First-principles data

Task: estimate the HSE06 result for TaTe4 in P4/ncc.
Answer: theoretical band gap Eg 0.00 eV
When TaTe4 (P4/mcc) is measured, the band gap is 0 eV (metallic, no gap).

Task: estimate the GW (G0W0 from r2SCAN) result for CaMgGe2O6 in C2/c.
Answer: theoretical band gap Eg 6.31 eV

Task: estimate the r2SCAN+rVV10 result for Te in R-3m.
Answer: theoretical band gap Eg 0.00 eV
Experiment gives Te (hexagonal) a band gap of 0.32 eV (300 K, direct).

Q: What does HSE06 give for Al₂Sr₃As₄ in C2/c?
A: The theoretical band gap Eg is 1.78 eV.